First-principles data

Compound, Space group, measured, Functional, Atomic volume [A^3/atom]
NbMo2Se2Te4, P3m1, -, r2SCAN+rVV10, 25.2
2H-VTe₂, "P6₃/mmc, #194", VTe2 (C2/m): volume 24.47 Å³/atom (diffraction), BEEF-vdW, 27.4